Compound, Space group, Case, Functional, Remark, Result, experimental value
L12 Cu₃Au, -, -, r2SCAN meta-GGA, -, theoretical bandgap 0.00 eV, "band gap 0 eV (a metal, no gap)"
SnAs₂S₂, #166, -, r2SCAN+rVV10, -, theoretical bandgap 0.00 eV, -
CrO₃ (chromic anhydride), #62, "(111) facet, nonmagnetic calculation", r2SCAN+rVV10, perhaps lowered by a distortion, specific surface energy 0.39 J m⁻², -
Lu₃HfN₄, #221, -, r2SCAN meta-GGA, -, volume per atom 12.7 A^3/atom, -
(110)-oriented Ti₃W₂O₁₂ surface, #60, -, r2SCAN meta-GGA, -, specific surface energy 0.76 J m⁻², -
Gd2CuTiO6, P21/m, -, "HSE06, on the structure from r2SCAN", -, ε_inf 4.85, -
Rb₄LiSn₈TeI₃Br₈Cl₈, #1, -, HSEsol, -, theoretical bandgap 2.77 eV, -
orthorhombic antiperovskite Ba₃SiO, -, -, HSE06 hybrid DFT, -, theoretical bandgap 0.60 eV, "band gap 0.62 eV (orthorhombic inverse perovskite, ceramic, 300 K, diffuse reflectance)"
Ba₂SrC₄N₂, #14, temperature: 300, "Boltzmann equation in PET-MAD, on a structure that the potential relaxed and DFT didn't", -, "direction-averaged lattice thermal conductivity at 300 K from the phonon BTE with a machine-learning interatomic potential 1.62 W m⁻¹ K⁻¹; lattice contribution to the thermal conductivity at 300 K, maximum over all directions (Boltzmann transport, machine-learnt potential) 1.81 W m⁻¹ K⁻¹; lowest principal lattice thermal conductivity (LTC) at 300 K from a phonon BTE calculation with a machine learning potential (MLP) 1.43 W m⁻¹ K⁻¹; highest-to-lowest directional ratio of lattice thermal conductivity κ_l at 300 K obtained by solving the BTE with a machine learning potential (MLP) 1.26; orientation-averaged phonon thermal conductivity at 300 K excluding phonon-isotope scattering (BTE with MLIP force constants) 1.62 W m⁻¹ K⁻¹; mean relative phonon linewidth at 300 K (BTE, machine-learning potential) 4.58 %", -
Ti₇MnFe₁₆Si₈, #225, -, r2SCAN meta-GGA, -, formation energy from the elements -0.47 eV atom⁻¹, -
(110)-oriented B2 CoGa surface, #221, -, r2SCAN meta-GGA, -, work function φ 4.85 eV, -
Ti₇O₁₁, #12, -, r2SCAN meta-GGA, -, formation energy from the elements -3.18 eV atom⁻¹, -
IrTe₂ (iridium ditelluride), #10, -, "r2SCAN, for the best-conducting or the mean polarisation", above a zero of ε1 at 0.32 eV that is too damped to count, lowest plasmon energy (best-conducting or mean polarization) 20.01 eV, -
TiTcN, #123, -, r2SCAN meta-GGA, -, volumetric mass density 7.92 g/cm3; E_coh 6.52 eV atom⁻¹; density of states at the Fermi level 0.404 per eV per atom, -
ScHf₄GaSb₂, #140, -, r2SCAN+rVV10, -, magnetization M 0.04 μB per atom, -
YbLu₃AlSiO₉, #14, -, r2SCAN meta-GGA, -, volumetric mass density 7.66 g/cm3; E_coh 6.81 eV atom⁻¹, -
LuHfOsB₂, #127, -, r2SCAN meta-GGA, -, compression modulus 203 GPa, -
ordered Mg₀.₂Zn₀.₈O, #87, -, r2SCAN meta-GGA, -, volume per atom 9.6 A^3/atom, -
Zr₂B₂C, #194, spin-orbit: if heavy, "phonons alone in r2SCAN, at 300 K", -, "ρ_ph(300 K) 9.67 μΩ cm; electronic mean free path ℓ at T = 300 K from r²SCAN, with any spin–orbit coupling correction included 30.6 nm", -
Cu₂ZnGe₅P₈, #119, -, r2SCAN+rVV10, -, compression modulus 91 GPa, -
(100)-oriented ordered CdSb₀.₅As₀.₅ surface, #29, -, r2SCAN+rVV10, -, specific surface energy 0.57 J m⁻², -
MgV₄O₉, #85, -, r2SCAN+U, -, volume per atom 11.5 A^3/atom, -
Tl₂PdAs₄Se₆S₂, #2, -, r2SCAN+rVV10, -, theoretical bandgap 1.02 eV, -
MgMnF₄, #14, -, r2SCAN+U, without scattering by spins, "a-axis lattice thermal conductivity κ_lat at 300 K (r2SCAN+U, phonon BTE) 6.16 W m⁻¹ K⁻¹; lattice thermal conductivity along the b axis at 300 K (BTE, r2SCAN+U) 5.82 W m⁻¹ K⁻¹; r²SCAN+U Boltzmann transport lattice thermal conductivity κ_lat along [001] at 300 K 6.98 W m⁻¹ K⁻¹; lattice thermal conductivity along the most conductive direction at 300 K (BTE, r2SCAN+U) 7.91 W m⁻¹ K⁻¹; orientation-averaged κ_ph at 300 K with all elements monoisotopic (Boltzmann transport, r2SCAN with a Hubbard U correction) 6.55 W m⁻¹ K⁻¹", -